Calculated properties

[SevenNet-l3i5 (machine-learned potential)] Tl₅CoFe₄ (space group P4/mmm, tetragonal): lowest ω_opt(Γ) (< 0 if imaginary) = 33.42 cm^-1
[DFT-PBEsol] Co₂Ag₂In₃Sb₃ (space group P3m1, trigonal), at 4 GPa: theoretical band gap Eg = 0.00 eV
[rVV10] C₂H₆Cl₅TaTe (space group Cmc2₁, orthorhombic), +1.8% shear strain between [010] and [001]: ΔE vs. the undeformed cell = 0.116 meV atom⁻¹, stress in shear = 0.119 GPa
[r2SCAN+D3(BJ)-ATM] C₅H₁₁NO₂ (space group P2₁/c, monoclinic): theoretical lowest direct bandgap = 6.346 eV
[SevenNet-0 (machine-learned potential)] cubic NiRbF₃ (space group Pm3̄m, cubic): compression modulus = 71 GPa
[DFT-PBEsol] Pt₉Nb₂Mg (space group P4/mmm, tetragonal): lowest ω_opt(Γ) (< 0 if imaginary) = 64.47 cm^-1
[r2SCAN+D3(BJ)] CuS₂ (space group R3̄m, rhombohedral) (remark: without LO-TO splitting): maximum zone-center phonon frequency (no LO-TO splitting) = 290 cm^-1 [experiment: CuS2 (Pa-3): highest zone-centre phonon = 512 cm⁻¹ (powder, Raman scattering in a diamond anvil cell)]
[PBEsol+SOC] Al₄Ni₂CuMn (space group P4/mmm, tetragonal): N(E) within ~0.2 eV of EF = 0.412 states/eV per atom, largest single-site spin moment (m_max) = 2.303 μB, largest absolute orbital contribution to an atom's magnetic moment = 0.011 μB